Calculated properties

CdMn<sub>31</sub>N<sub>32</sub> in I4/mmm by r²SCAN → volume per atom 9.3 A^3/atom
Sc<sub>2</sub>O<sub>3</sub> (scandium oxide) in R-3c, point defect Rb<sub>i</sub> by r²SCAN (remark: with one Sc atom pushed out of its site) → change in cell volume induced by one extra rubidium atom 27.2 Å3
Fe<sub>2</sub>Si<sub>3</sub>Zr<sub>3</sub> in Cmcm by r²SCAN → theoretical density 6.10 g/cm^3, formation energy with respect to competing phases 27 meV atom⁻¹, cohesion energy 5.80 eV per atom, total DOS at the Fermi energy 0.41 per eV per atom
Ga<sub>3</sub>N<sub>20</sub>O<sub>56</sub>Sb in I-4 by DD-RSH-CAM with spin-orbit coupling → calculated electronic band gap 6.15 eV
Ag<sub>2</sub>BaS<sub>4</sub>Sn in I222 by r2SCAN+rVV10 → theoretical density 5.04 g/cm^3, formation energy with respect to competing phases -31 meV atom⁻¹, cohesion energy 3.97 eV per atom [experiment: density = 5.003 g/cm³ (orthorhombic, single crystal, X-ray density)]
HfPt<sub>9</sub>Zr<sub>2</sub> in P4/mmm by r²SCAN → heat of formation -1.12 eV per atom
Cu<sub>2</sub>Ga<sub>2</sub>Se<sub>3</sub>Te in C2 by r2SCAN+rVV10 → theoretical density 5.74 g/cm^3, formation energy with respect to competing phases 14 meV atom⁻¹, cohesion energy 3.60 eV per atom
ErRhIn in P-62m by LDA → volume per atom 19.4 A^3/atom [experiment: volume = 20.59 Å³/atom (diffraction)]
Hf<sub>2</sub>NSn MAX phase by PBEsol → B<sub>0</sub> 163 GPa
CaHfO3 in I4/mcm, (100) surface by r²SCAN → specific surface energy 1.38 J/m^2
Li2TeS3 in P21/c by derived from HSE06, and from the study of doping limits (r2SCAN+rVV10, against HSE06's band edges) → energy span from the hole-doping limit to the electron-doping limit 1.47 eV
NaB<sub>3</sub>H<sub>8</sub> (sodium octahydrotriborate) in Pmmn by the RPA on parting layers (on PBEsol's orbitals, with r2SCAN+rVV10's spacing and relaxation) → RPA exfoliation energy 11.0 meV/Å²
HfVO4 in P2/c by HSE06 → calculated smallest direct band-gap energy E<sub>g</sub>,dir 2.94 eV
CTa<sub>3</sub> in C2/m, slab: large by RPBE → RPBE ΔE<sub>ads</sub>(*H) -1.23 eV, RPBE ΔE<sub>ads</sub>(*N) -2.58 eV, difference in energy of adsorption (H minus N) at the GGA-RPBE level 1.35 eV
CaAl4 in I4/mmm, (112) surface by r2SCAN+rVV10 → WF 4.03 eV
MnSb<sub>2</sub>Sc<sub>6</sub> in P-62m by r²SCAN → G 42 GPa, Young's modulus E 105 GPa
CaLaMgO<sub>6</sub>Ta in Pc by the study of doping limits (r2SCAN, against HSE06's band edges) → upper limit of the Fermi level under n-type doping, measured down from the CBM 1.18 eV, Fermi-level limit for hole doping, measured upward from the top of the valence band 2.30 eV
Ga<sub>4</sub>GeO<sub>14</sub>Si<sub>3</sub> in P1, spin-restricted by r²SCAN → heat of formation -2.37 eV per atom
LiMn(CO3)2 in P-1 by r2SCAN+rVV10 → heat of formation -1.81 eV per atom
Sc8As4Se3 in C2/m by r²SCAN → surface energy of the most stable facet and termination 0.51 J/m^2, work function of the most stable termination of the lowest-energy surface 3.28 eV
BaGa2GeSe6 in P1 by HSE06 → calculated smallest direct band-gap energy E<sub>g</sub>,dir 2.85 eV, calculated band gap with SOC 2.76 eV [experiment: BaGa2GeSe6 (trigonal, R3): band gap = 2.22 eV]
InNi<sub>2</sub>O<sub>4</sub> in Fd-3m by r²SCAN → heat of formation -1.33 eV per atom
K2RuONBr5 in Pnma by r2SCAN+rVV10 → heat of formation -1.09 eV per atom
BiMoO<sub>4</sub> in Pnna by r2SCAN+rVV10 (remark: with most of the surface rearranged) → weighted surface energy γ̄ (Wulff shape) 0.85 J/m^2, fraction of the Wulff shape covered by the predominant {hkl} family 31 %, flatness of the minimum-surface-energy crystal shape 1.17, equilibrium crystal shape (ECS) elongation 1.02, sphericity of the equilibrium crystal shape 0.945, formation energy of a 5-nanometer particle -1.743 eV per atom